Q: What does PET-OMat-S (machine-learned potential) give for a neutral Ti vacancy in TiRh3 in Pm-3m (32-atom cell, Ti-rich)?
A: The defect formation energy is 4.55 eV.

Task: estimate the GGA-PBE result for the (010) surface of ZnWO4 in P2/c (11.6 Å film).
Answer: surface energy per unit area 0.25 J m⁻²

Task: estimate the PET-OMAD-S (machine-learned potential) result for the WC-type ZrTe(11-20) surface (15.2 Å thick).
Answer: surface energy per unit area 1.12 J m⁻²

Measurements on In2O3 (R-3c) find a volume of 12.61 Å³/atom (diffraction).
Q: What does LDA give for corundum-type In2O3 in R-3c?
A: The cell volume per atom is 12.6 Å³ per atom.

Task: estimate the LDA result for B19 MoPt.
Answer: cell volume per atom 14.7 Å³ per atom

Q: What does GGA-PBEsol give for NbVN2 in P-6m2, #187?
A: The lattice parameter a is 2.865 Å, the lattice parameter c is 5.304 Å, the theoretical density is 7.567 g/cm³, the average nearest-neighbor distance ⟨d_NN⟩ is 2.097 Å and the shortest interatomic contact is 2.074 Å.

Q: What does HSE06@PBE give for the neutral O vacancy (site 4 of 6) in HfZr3O8 in Amm2, #38 (supercell of 24 atoms)?
A: The calculated widest DOS gap near the Fermi level E_F is 3.740 eV and the calculated energy separation between the highest filled and lowest empty states is 2.013 eV.

Q: What does PET-MAD-S 1.6 (machine-learned potential) give for a substitutional C impurity at the N site (next to 1 Nb and 5 Zr) in Zr3NbN4 in Cmmm, #65 (1 out of 16)?
A: The substitution energy is 1.17 eV.

Task: estimate the r²SCAN result for the neutral Se vacancy (site 2 of 4) in TiSnSe4 in P3m1, #156 (supercell of 24 atoms).
Answer: calculated energy separation between the highest filled and lowest empty states 0.000 eV

Q: What does r²SCAN give for the L12 TaCo3(111) surface in Pm-3m, #221 (10.4 Å thick)?
A: The surface energy per unit area is 3.09 J m⁻².

Task: estimate the r²SCAN result for the La2Ni2I(11-20) surface in P-6m2, #187 (4.1 Å thick) (remark: doubtful: it includes the strain energy of another functional's geometry).
Answer: surface energy per unit area 0.92 J m⁻²

Measurements on the (001) surface of Mo (Im-3m) find a work function of 4.4 eV (single crystal, (001) face).
Q: What does GGA-PBEsol give for the body-centered cubic Mo(001) surface (7.8 Å thick)?
A: The workfunction is 4.07 eV.

Q: What does GGA-PBE give for Pt2Rh in P-3m1?
A: The formation energy is 0.00 eV per atom.

Task: estimate the MACE-MPA-0+D3(BJ) (machine-learned potential) result for Ag substituting for Mg (site 2 of 2) in Mg4GeSnO8 in P3m1 (1 in 8).
Answer: substitution energy 5.99 eV

Task: estimate the PET-OMat-S (machine-learned potential) result for Ta3Nb3C4P2 in R32, #155.
Answer: formation energy -0.22 eV per atom

Q: What does vdW-DF2 give for VGaO3 in R-3, #148?
A: The net magnetization is 0.40 Bohr magnetons per atom.

Task: estimate the r2SCAN+D3(BJ) result for an isolated sheet of Hf2SSe3 in Pm, #6 (2 ML) (remark: doubtful).
Answer: ionization energy 6.02 eV

Task: estimate the PET-OMat-S (machine-learned potential) result for GaAlBiAs in I212121, #24.
Answer: cell volume per atom 28.2 Å³ per atom

Task: estimate the GGA-PBE result for the CdZnO2(11-20) surface in R3m, #160 (3.4 Å thick).
Answer: calculated minimum vertical band gap 1.798 eV

Q: What does PET-MAD-S 1.6 (machine-learned potential) give for HfTiSi4 in F222, #22?
A: The bulk modulus B_0 is 134 GPa.

Q: What does GGA-PBEsol give for a (110)-oriented film of AlAs (t ≈ 8 Å, outermost As atoms replaced with N)?
A: The average nearest-neighbor distance ⟨d_NN⟩ is 2.064 Å, the vertical height h between the lowest and highest atoms is 4.594 Å and the distance from a substituted site to the nearest host atom in the film is 1.859 Å.

Q: What does GGA-PBEsol give for a substitutional P impurity at the C site in HfC in I4/mmm, #139 (+1% equibiaxial strain parallel to (001), P doping level 6.25%)?
A: The lattice parameter a is 3.289 Å, the lattice parameter c is 4.649 Å, the average bond length at the dopant site (6 nearest neighbors) is 2.441 Å and the lattice volume change on a per-atom basis is 1.207 %.

Measurements on GaSe (P63/mmc) find a = 3.759, c = 16.04 Å (β).
Task: estimate the PBE+D3(BJ) result for 2H β-GaSe.
Answer: lattice parameter a 3.779 Å and lattice parameter c 15.99 Å

Q: What does SevenNet-l3i5 (machine-learned potential) give for Si3Ge3N8 in Pm, #6?
A: The cell volume per atom is 11.6 Å³ per atom.